Computed values

beryllium (space group P6<sub>3</sub>/mmc), (10-10) plane strained biaxially by +0.75%
functional: DFT (PBE)
mean atomic volume: 8.0 Å^3/atom
expt.: unstrained Be (P63/mmc): volume = 8.11 Å³/atom (diffraction)

NaNCO (space group R3m)
functional: revPBE
mean atomic volume: 16.1 Å^3/atom
expt.: volume = 13.93 Å³/atom (diffraction)

B<sub>3</sub>N<sub>2</sub>As (space group I-4m2), (001) plane strained biaxially by +0.8%
functional: DFT (PBEsol)
mean atomic volume: 8.2 Å^3/atom

calcium magnesium nitride (space group P-3m1)
functional: DFT (PBEsol)
computed min. direct gap: 2.129 eV
expt.: band gap = 3.2 eV (trigonal P-3m1, powder, 300 K, diffuse reflectance)

Cu2O (space group Pn-3m), +1% biaxial strain in the (001) plane, other dimensions held
functional: rigid-ion Morse (force field)
ΔE vs. the undeformed cell: 1.715 meV/atom
mean biaxial stress (tension positive): 2.059 GPa

ZrCoAs (space group F-43m)
functional: AM05
electron effective mass m*: 2.34 m_0

aluminium nitride, (0001) plane strained biaxially by +1%
functional: PET-OMat-S (machine-learned potential)
ΔE vs. the undeformed cell: 2.954 meV/atom
mean biaxial stress (tension positive): 4.348 GPa

LaAuSn (space group P6<sub>3</sub>mc)
functional: r²SCAN+D3(BJ)-ATM
remark: doubtful
mean density of states in a window of roughly ±0.2 eV centred on E<sub>F</sub>: 0.120 states/eV per atom

zinc-blende cadmium(II) selenide (space group F-43m)
functional: HSE06 hybrid DFT
computed min. direct gap: 1.587 eV
expt.: band gap = 1.7 eV (sphalerite, 300 K, direct)

antifluorite disodium telluride, uniaxial [110] strain of +0.8%
functional: DFT (PBEsol)
B<sub>0</sub>: 20 GPa

HfTa<sub>3</sub>Al<sub>2</sub>C<sub>2</sub> (space group P3m1)
functional: DFT (PBE)
formation enthalpy: -0.62 eV/atom

Zn<sub>2</sub>SeO (space group P-4m2)
functional: DFT-LDA
remark: doubtful: the cell and its end members may not have kept one structure
mixing energy relative to ZnSe and ZnO in the F-43m structure: 168.0 meV/atom

HgAl2Te4 (space group I-4)
functional: PET-OMAD-S (machine-learned potential)
Hill-averaged shear modulus G<sub>H</sub>: 17.48 GPa
aggregate Young's modulus Y (VRH): 43.60 GPa
elastic stiffness constant C<sub>11</sub>: 41.95 GPa
elastic stiffness constant C<sub>12</sub>: 17.44 GPa
elastic stiffness constant C<sub>13</sub>: 23.75 GPa
elastic stiffness constant C<sub>33</sub>: 47.22 GPa

GaB2P3 (space group P3m1)
functional: DFT (PBEsol)
computed VBM–CBM gap: 0.00 eV

antifluorite rubidium sulphide, (001) plane strained biaxially by +1.6%
functional: DFT (PBE)
remark: doubtful
m<sub>h</sub>* (harmonic average over directions): 2.801 m_0

SrSi2 (space group R-3m)
functional: r2SCAN meta-GGA
elastic stiffness constant C<sub>13</sub>: 21.58 GPa
elastic stiffness constant C<sub>33</sub>: 140.5 GPa
elastic stiffness constant C<sub>44</sub>: 42.91 GPa
direction-averaged Drude plasma frequency: 1.873 eV
c-axis Drude plasma frequency: 2.324 eV
direction-averaged resistivity scaling figure of merit (ρ<sub>0λ</sub>): 62.28 10⁻¹⁶ Ω m²